{"compound": "MgPt2Si2", "space_group": "C2/m", "method": "DFT-PBEsol", "average volume per atom [Å³ per atom]": 16.4}
{"compound": "monoclinic Ti2TaNbCo4Al4", "space_group": "No. 8", "method": "DFT-r2SCAN", "average volume per atom [Å³ per atom]": 13.8}
{"compound": "rhombohedral SrAg2Zn", "space_group": "No. 166", "method": "PET-OMat-S (machine-learned potential)", "average volume per atom [Å³ per atom]": 24.8}
{"compound": "orthorhombic LuScFe4C4", "space_group": "No. 22", "method": "SOGGA11", "average volume per atom [Å³ per atom]": 11.0}
{"compound": "trigonal CuZnTe2", "space_group": "No. 156", "method": "SevenNet-0 (machine-learned potential)", "average volume per atom [Å³ per atom]": 27.8}
{"compound": "Be2GeSiAs3P", "space_group": "P1", "method": "MACE-MPA-0+D3(BJ) (machine-learned potential)", "average volume per atom [Å³ per atom]": 18.4}
{"compound": "orthorhombic LaNbO4", "space_group": "No. 36", "method": "DFT-PBEsol", "average volume per atom [Å³ per atom]": 13.4, "experiment": "LaNbO4 (C2/c): volume = 13.95 Å³/atom (diffraction)"}
{"compound": "triclinic Ag3AuHg4S4", "space_group": "No. 2", "method": "DFT-r2SCAN", "average volume per atom [Å³ per atom]": 24.3}